Compound & Space group & Theory & SOC-corrected r2SCAN band gap [eV] & experiment \\
\hline
TlBr$_4$ & C2/m, #12 & r2SCAN + SOC & 1.54 & - \\
KYNb6F18 & R3 & r2SCAN + SOC & 1.64 & - \\
YAuSe$_2$ & Ama2, #40 & r2SCAN + SOC & 1.05 & - \\
KBeSbSe3 & P21/m & r2SCAN + SOC & 1.63 & - \\
Rb$_3$K$_3$HgBr$_8$ & R$\bar{3}$m, #166 & r2SCAN + SOC & 2.69 & - \\
C$_2$H$_8$CaN$_8$O$_6$ & C2/c, #15 & r2SCAN + SOC & 3.65 & - \\
Rb3K2TlCl6 & C2/m & r2SCAN + SOC & 4.32 & - \\
C$_{13}$H$_{18}$BrNO$_2$ & P$\bar{1}$, #2 & r2SCAN + SOC & 3.07 & - \\
Cs2Pa3NpO12 & R-3m & r2SCAN + SOC & 0.82 & - \\
Ba$_6$Ge$_2$O & P2$_1$/c, #14 & r2SCAN + SOC & 0.18 & - \\
Na4MgSi2Se6 & C2 & r2SCAN + SOC & 3.25 & band gap = 2.85 eV (UV-vis-NIR diffuse reflectance) \\
YMg$_2$PaS$_6$ & R3, #146 & r2SCAN + SOC & 1.96 & - \\